Simulation summary

We ran r2SCAN+SOC on A15 Mo3Al (space group Pm-3n) and found that its density of states within about 0.4 eV of the Fermi level is 0.427 states/eV per atom. When a substitutional ruthenium impurity at the zinc site in chalcopyrite-type ZnGeP2 (site fraction 1/8) is calculated with DFT-HSE06, the computed widest gap near the Fermi level is 0.613 eV and the computed gap between filled and empty levels is 0.000 eV. When undoped ZnGeP2 (I-42d) is measured, the band gap is 2.0 eV (single crystal, absorption edge and electroreflectance). When a substitutional titanium impurity at the indium site (site 2 of 3) in In3Ga5P7Sb (space group Pm, monoclinic) (site fraction 1/6) is calculated with DFT-r2SCAN, the lattice constant a is 6.891 Å, the lattice constant b is 3.998 Å, the lattice constant c is 13.47 Å, the mean distance from the doped site to its 4 nearest neighbours is 2.497 Å and the change in volume per atom is -1.775 %. We ran PBEsol+DMFT on a substitutional carbon impurity at the nitrogen site (site 1 of 2) in Mn2N (space group P-31m, trigonal) (site fraction 1/9) and found that its largest lasting moment of a d shell in the paramagnet is 2.785 μB and its largest instantaneous moment of a d shell is 3.213 μB. When K2CuO2 (space group I4/mmm, tetragonal) is calculated with DFT-r2SCAN, the formation energy is -1.15 eV per atom. We ran DFT-r2SCAN on a neutral aluminum self-interstitial in Ga3Al4P7 (space group R3, rhombohedral) (28-atom host supercell) and found that its largest shift of a host atom is 0.225 Å. When a (101)-oriented surface of PtCuGa4 (space group P4/mmm, tetragonal) (6.7 Å thick film) is calculated with HISS+SOC, the computed band gap is 0.00 eV. When V substituting for Al in NiAl2O4 (space group I41/amd) (1 in 8) is calculated with DFT-PBEsol (remark: doubtful), the density of states within about 0.4 eV of the Fermi level is 0.469 states/eV per atom, the spin polarisation near the Fermi level is -99.94 %, the net spin moment of the cell is 6 μB and the largest spin moment on one atom is 1.458 μB. We ran DFT-r2SCAN on LiCd2GaSe4 (space group I-4, tetragonal) and found that its lattice constant a is 5.907 Å and its lattice constant c is 11.84 Å. We ran MACE-MPA-0 (machine-learned potential) on neutral titanium on the zirconium site in ZrTi3N2 (space group Amm2, orthorhombic) (24-atom host supercell, chemical potentials taken from the elemental phases) and found that its formation energy is -0.17 eV. When a (010)-oriented surface of Na3BrI2 (space group Immm, orthorhombic) (9.4 Å thick film) is calculated with MACE-MPA-0 (machine-learned potential), the surface energy is 0.10 J/m². We ran DFT-HSE06 on In3GaAl2N6 (space group R3, rhombohedral) and found that its computed widest gap near the Fermi level is 1.967 eV and its computed gap between filled and empty levels is 1.967 eV.